OsMo7Se16 in P1, no spin; r2SCAN+rVV10; average volume per atom 21 A^3/atom
ZrTa2C2 in R-3m, #166; r2SCAN+rVV10; average volume per atom 13 A^3/atom
strontium magnesium tungstate in C2/m, #12; r²SCAN; average volume per atom 12 A^3/atom
SrGeSe2 in Pmc21, #26; r²SCAN; average volume per atom 26 A^3/atom
Li2CuCoO4 in Imma, #74; r²SCAN; average volume per atom 8 A^3/atom
AuAl31Bi16Sb16 in C2, #5; r2SCAN+rVV10; average volume per atom 30 A^3/atom
Mn16O3SF24 in I-42m, #121; r2SCAN+U; average volume per atom 12 A^3/atom
La2PdGe in P21/m, #11; r²SCAN; average volume per atom 27 A^3/atom
SrCrTeO6 in C2, #5; r2SCAN+U; average volume per atom 14 A^3/atom
NiVTe2 in P-3m1, #164, non-spin-polarized; r²SCAN; average volume per atom 19 A^3/atom
beta-sodium metagallate; r²SCAN; average volume per atom 13 A^3/atom [experiment: volume 13.12 Å³/atom (diffraction)]
SmCr4Al8 in I4/mmm; r2SCAN+rVV10; average volume per atom 16 A^3/atom
HfVO4 in C2/m; r2SCAN+U; average volume per atom 13 A^3/atom
Ni3S8 in R-3, #148; r²SCAN; average volume per atom 16 A^3/atom
LiCr(CO3)2 in R-3, #148; r2SCAN+U; average volume per atom 9 A^3/atom
SrCuGe3 in I4mm, #107; r2SCAN+rVV10; average volume per atom 20 A^3/atom
LaPd12 in I4/mmm; r²SCAN; average volume per atom 17 A^3/atom
Mn2Ga2Sn in C2/m, #12; r²SCAN; average volume per atom 18 A^3/atom
ZrCoSi in Pnma; r²SCAN; average volume per atom 15 A^3/atom
MgHfN2 in I41/amd; r2SCANh; average volume per atom 11 A^3/atom
Ta3As in P42/nbc, no spin; r²SCAN; average volume per atom 17 A^3/atom [experiment: Ta3As (C2/c): volume 17.00 Å³/atom (diffraction)]
Ba7MgSn12O32 in Cm, no spin; r2SCANh; average volume per atom 16 A^3/atom
Tl2ZrTe3 in P21/m, #11; r²SCAN; average volume per atom 34 A^3/atom
NaCu7P8N16 in I-4, #82; B3LYP; average volume per atom 10 A^3/atom
Ag3SbO4 in P4122, no spin; HSE06; average volume per atom 14 A^3/atom
Ag8BiGa7O16 in P1; r2SCANh; average volume per atom 14 A^3/atom
Ag2In2Se3S in C2, #5; r2SCAN+rVV10; average volume per atom 26 A^3/atom
Y3Ni in Pnma, #62; r²SCAN; average volume per atom 27 A^3/atom
Mg2MoO4 in Pbca, #61; r2SCAN+U; average volume per atom 11 A^3/atom
cadmium metagermanate in C2/c, #15; HSE06; average volume per atom 13 A^3/atom [experiment: volume 13.41 Å³/atom (diffraction)]
Ta2Au in P42/mnm, #136; r²SCAN; average volume per atom 18 A^3/atom
MgZr2Ir2 in I4/mmm, #139; r²SCAN; average volume per atom 18 A^3/atom